Calculated properties

Formula  Space group  Case  Functional  Remark  Result  measured
LiFeS2  I-42d  -  PET-OMat-S (machine-learned potential)  without LO-TO splitting  highest zone-center phonon frequency 394 cm-1  -
NiVO4  C2/m  ε_[010] = +1.5%, uniaxial  MACE-MPA-0 (machine-learned potential)  -  volume 11.8 Å³/atom  -
Ru9Pt  P-6m2  -  r²SCAN  -  lattice constant a 2.715 Å; lattice constant c 21.52 Å; density 13.35 g/cm³; mean distance to the nearest neighbour 2.631 Å; shortest distance from Pt to its first shell of neighbours 2.715 Å; longest distance from Pt to its first shell of neighbours 2.778 Å  -
Ba4Bi2S  I4/mmm  pressure: 3 GPa  HSE06  -  volume 41.0 Å³/atom  -
MnAu9Cu2  P4/mmm  -  r²SCAN  -  lattice constant a 4.067 Å; lattice constant c 11.94 Å; density 16.43 g/cm³; mean distance to the nearest neighbour 2.832 Å; shortest distance from Cu to its first shell of neighbours 2.810 Å; longest distance from Cu to its first shell of neighbours 2.876 Å  -
AgC5N6H3  P21/c  ε_[001] = -1.2%, uniaxial  HSE06  -  calculated band gap 2.73 eV  -
CO2-III  Cmce  -  HSE06+D3  -  calculated band gap 8.33 eV  -
Mn2HfWO8  Cmmm  -  HSE12s  -  calculated band gap 2.69 eV  -
Mn5Ga  Cmmm  (001) biaxial strain, ε∥ = +1%, ε⊥ = 0  r²SCAN  doubtful  density of states within about 0.2 eV of the Fermi level 0.851 states/eV per atom; spin polarisation near the Fermi level 22.27 %; largest spin moment on one atom 3.182 μB  -
MgZn5Se2Te4  P3m1  biaxially strained by -1.2% in the (0001) plane  HSE06  -  lattice constant a 4.214 Å; lattice constant c 21.26 Å; density 5.180 g/cm³; mean distance to the nearest neighbour 2.572 Å; shortest distance from Se to its first shell of neighbours 2.468 Å; longest distance from Se to its first shell of neighbours 2.543 Å  -
Sr4Au4AsPBi2  P3m1  -  PBEsol  -  volume 26.2 Å³/atom  -
cubic BAs  F-43m  -  LDA  -  formation energy -0.03 eV/atom  -
LiTaIrAl  F-43m  -  MS2  -  calculated smallest direct gap 1.317 eV  -
CrRhAs  P-62m  ferromagnetic alignment  PBEsol  -  volume 14.5 Å³/atom  CrRhAs (P-62m): volume 14.58 Å³/atom (diffraction)
Mn3Sn  P63/mmc  -  rVV10  -  volume 14.0 Å³/atom  -
Hf2PtS2Se4  Cm  +1% uniaxial strain along [001]  evGW0@r2SCAN  -  calculated band gap 1.77 eV  -